{"formula": "MgWO4 (magnesium tungstate)", "sg": "I41/amd, tetragonal", "measured": "MgWO4 (P2/c): formation enthalpy -1517 kJ/mol (298 K, Kubaschewski's thermochemical tables)", "xc": "DFT (LDA)", "remark": "doubtful: it includes the strain energy of another functional's geometry", "energy of formation [eV per atom]": -2.60}
{"formula": "HfO6Pb2Ti", "sg": "P4/mmm, tetragonal", "case": "pressure: 5 GPa", "xc": "DFT-PBE", "remark": "without LO-TO splitting", "top optical phonon [cm⁻¹]": 753}
{"formula": "tetragonal cesium superoxide", "case": "ε_biax = +1% in the (001) plane", "xc": "DFT-r2SCAN", "lowest optical phonon at the zone centre (negative if imaginary) [cm⁻¹]": 124.5}
{"formula": "CrO6W", "case": "freestanding sheet, at the lattice parameters of WMoO6", "xc": "DFT-PBEsol", "remark": "doubtful", "mean distance to the nearest neighbour [Å]": 1.721, "height between the outermost atoms [Å]": 5.948, "mean distance from the Cr site to its 5 nearest neighbours [Å]": 1.841}
{"formula": "Ca5CdO6", "sg": "Cm, monoclinic", "case": "+1.5% [100] uniaxial strain, lateral dimensions fixed", "xc": "DFT-PBE", "mean electron mass [electron masses]": 0.43}
{"formula": "CdI2-type hafnium diselenide", "measured": "band gap 1.1 eV", "xc": "B3LYP", "computed band gap [eV]": 1.50}
{"formula": "As3Ga3In4Sb4", "sg": "Cm, monoclinic", "xc": "PET-OMat-S (machine-learned potential)", "bulk modulus [GPa]": 44}
{"formula": "Re2S3Te5W2", "sg": "Pm, monoclinic", "xc": "rev-vdW-DF2", "energy of formation [eV per atom]": -0.19}
{"formula": "AlAs2Ga3P2", "sg": "Cm, monoclinic", "case": "uniaxial strain ∥ [001]: -1.5%", "xc": "DFT-PBE", "energy relative to the unstrained cell [meV/atom]": 1.826, "uniaxial stress, positive in tension [GPa]": -1.754}
{"formula": "BInN3Sc", "sg": "P3m1, trigonal", "xc": "DFT (LDA)", "hole mass (harmonic mean over directions) [m_e]": 0.637}
{"formula": "Al3CuPd3Pt", "sg": "P4mm, tetragonal", "case": "ε_biax = -1.2% in the (100) plane", "xc": "DFT-r2SCAN", "remark": "doubtful", "energy relative to the unstrained cell [meV/atom]": 0.259}
{"formula": "InAgHf2O6", "sg": "I-42m", "xc": "DFT-r2SCAN", "volume [Å³ per atom]": 12.6}